First-principles data

compound	symmetry	case	functional	remark	result	experimental value
As2Se5	C2/m	-	r2SCAN+D3(BJ)	doubtful: it includes the strain energy of another functional's geometry	formation energy per atom 0.0 eV atom⁻¹	-
MoRh2Pt	Pmm2	-	LDA	-	mean density of states in a window of roughly ±0.2 eV centred on EF 1.016 states/eV per atom; avg. Fermi velocity vF 3.602 10⁵ m/s	-
Ti3Cu	Pm-3m	-	BLYP	without LO-TO splitting	ω_max(Γ) 233 cm-1	-
PbZn2SnSe4	Pmmm	cell parameters taken from PbZn2SnS4	r²SCAN	-	avg. NN distance rNN 2.739 angstrom; mean distance between the selenium site and the 6 closest atoms 2.760 angstrom	-
SnS	Imm2	+2% [001] uniaxial strain	BLYP	-	calculated energy band gap 0.0 eV	unstrained SnS (orthorhombic (GeS-type, Pnma)): band gap 1.16 eV (single crystal, 20 K, x-polarised optical absorption)
Sr2Zr2N5	P4/mmm	-	SG4	without LO-TO splitting	ω_max(Γ) 766 cm-1	-
AgH2OCl	Pmma	(001) in-plane biaxial strain of +2%	r²SCAN	-	threshold energy for strong absorption (10 per micrometer) 4.333 eV; reflectivity at 589 nm 9.173 %; real refractive index (589 nm) 1.869; absorption index k at 589 nm 0.002; real refractive index (193 nm) 1.962; absorption index k at 193 nm 0.565	-
CrRu2MoN4	P-3m1	-	SCAN	-	mean density of states in a window of roughly ±0.2 eV centred on EF 0.944 states/eV per atom	-
AgSbS2	Pma2	-	rev-vdW-DF2	doubtful	real refractive index (589 nm) 2.770	-
NiAs-type PtBi	-	-	PBEsol	-	atomic volume 23 Å^3/atom	volume 22.13 Å³/atom (diffraction)
Cd6SnS3Se4	Cm	-2% biaxial strain in the (001) plane	BLYP	-	mean density of states in a window of roughly ±0.4 eV centred on EF 0.073 states/eV per atom	-
Mg3Be3Se5Te	P3m1	-	PBEsol	-	formation energy per atom -0.9 eV atom⁻¹	-
CaFeNiSi2	I-4m2	-	r²SCAN	-	mean density of states in a window of roughly ±0.4 eV centred on EF 0.486 states/eV per atom	-
Zr12AlGaO2	R-3	-	r²SCAN	-	atomic volume 20 Å^3/atom	-
LiAlSe2	I-42d	-	HSE06	doubtful: it includes the strain energy of another functional's geometry	formation energy per atom -1.2 eV atom⁻¹	-
UIr3B2	P6/mmm	[0001] axis strained by +1.5%, remaining dimensions unchanged	r²SCAN	-	mean density of states in a window of roughly ±0.2 eV centred on EF 0.455 states/eV per atom; near-EF spin polarization 48.89 %; highest spin magnetic moment among all atomic sites 2.112 μB; strain energy 3.578 meV per atom; σ (uniaxial, tension positive) 5.863 GPa	-